{"formula": "tetragonal Rh2MnIn", "sg": "P4/mmm", "case": "↑↑↓", "xc": "AM05", "largest spin moment on one atom [μB]": 3.559, "energy relative to the parallel start [meV per Mn atom]": 28.23}
{"formula": "orthorhombic perovskite NdGaO3", "case": "(001)-plane biaxial strain: +3%", "xc": "PBEsol", "largest spin moment on one atom [μB]": 2.831, "energy relative to the unstrained cell [meV/atom]": 14.93, "mean in-plane stress, positive in tension [GPa]": 6.940, "experimental value": "unstrained NdGaO3 (Pnma): ordered moment 1.1 μB (for Nd, powder neutron diffraction)"}
{"formula": "beta-Mn2V2O7", "sg": "C2/m", "xc": "r²SCAN+rVV10", "largest spin moment on one atom [μB]": 4.131, "experimental value": "Mn2V2O7 (alpha, triclinic, P-1): ordered moment 5.19 μB (single crystal, for Mn, 4 K, single-crystal neutron diffraction refinement)"}
{"formula": "trigonal VSn2PtSe8", "sg": "P3m1", "case": "-0.8% [0001] uniaxial strain", "xc": "HSEsol", "largest spin moment on one atom [μB]": 1.591}
{"formula": "Fe4Ni", "sg": "I4/m", "xc": "PBEsol", "largest spin moment on one atom [μB]": 2.482}
{"formula": "rhombohedral Li3CuBr6", "sg": "R3", "xc": "PBEsol+U+D3(BJ)", "largest spin moment on one atom [μB]": 0.540}
{"formula": "monoclinic MgMn3SeSTe2", "sg": "Cm", "xc": "HSE06", "largest spin moment on one atom [μB]": 4.542}
{"formula": "monoclinic CaFeSi2O6", "sg": "C2/c", "case": "spins antiparallel between neighbouring (001) planes", "xc": "PBEsol+U", "largest spin moment on one atom [μB]": 3.717}
{"formula": "hexagonal NaFeH3", "sg": "P6_3/mmc", "case": "90° spiral magnetic order", "xc": "r2SCAN", "remark": "doubtful: the result may have an error that comes from the set-up or the analysis", "largest spin moment on one atom [μB]": 1.567}
{"formula": "LaVO3", "sg": "Imma", "xc": "HSE12", "largest spin moment on one atom [μB]": 1.608, "experimental value": "LaVO3 (phase not stated): ordered moment 1.31 μB (for V, 4.2 K)"}
{"formula": "cubic SrCo3V4O12", "sg": "Im-3", "case": "using the CaCo3V4O12 cell parameters", "xc": "HSE06", "remark": "doubtful: the run may have ended in a false, metastable or unconverged electronic or spin state", "largest spin moment on one atom [μB]": 1.006}
{"formula": "monoclinic KCuGaF6", "sg": "C2", "xc": "LAK", "largest spin moment on one atom [μB]": 0.802}
{"formula": "MnN2Se2", "sg": "P-3m1", "case": "+3% biaxial strain in the (0001) plane", "xc": "HSE06", "largest spin moment on one atom [μB]": 3.765}
{"formula": "tetragonal Ba2ScFeO6", "sg": "P4/mmm", "case": "↑↑↓", "xc": "HSE06", "largest spin moment on one atom [μB]": 3.181}
{"formula": "MgV2O5", "sg": "Cmcm", "xc": "B1WC", "largest spin moment on one atom [μB]": 1.012}
{"formula": "tetragonal Sr2CrTaO6", "sg": "P4/mbm", "xc": "LAK", "remark": "not the ground state", "largest spin moment on one atom [μB]": 2.763}
{"formula": "rhombohedral H6VO3F3", "sg": "R3m", "case": "at 1.5 GPa", "xc": "r2SCAN", "largest spin moment on one atom [μB]": 1.545}
{"formula": "CrN", "sg": "I4/mmm", "case": "-2% biaxial strain in the (110) plane", "xc": "HSE06", "largest spin moment on one atom [μB]": 2.695, "experimental value": "unstrained CrN (NaCl type): ordered moment 2.4 μB (for Cr, low temperature, neutron diffraction)"}
{"formula": "tetragonal PuNTe", "sg": "P4/nmm", "case": "(001)-plane biaxial strain: +2%", "xc": "HSE12", "largest spin moment on one atom [μB]": 3.684}
{"formula": "cubic Ir7Ni", "sg": "Fm-3m", "xc": "LDA", "remark": "doubtful: the smearing may have much effect on the result", "largest spin moment on one atom [μB]": 0.459}
{"formula": "Na2CoF2Cl2", "sg": "C2/m", "case": "spins 90° spiral", "xc": "PBEsol", "largest spin moment on one atom [μB]": 2.547}
{"formula": "rhombohedral CsTmS2", "sg": "R-3m", "xc": "r2SCAN", "largest spin moment on one atom [μB]": 1.841}
{"formula": "orthorhombic Cd2MnPN4", "sg": "Fmm2", "xc": "HSE06", "largest spin moment on one atom [μB]": 3.611}
{"formula": "inverse Heusler Mn2CoAl", "sg": "F-43m", "xc": "TASK", "largest spin moment on one atom [μB]": 3.662}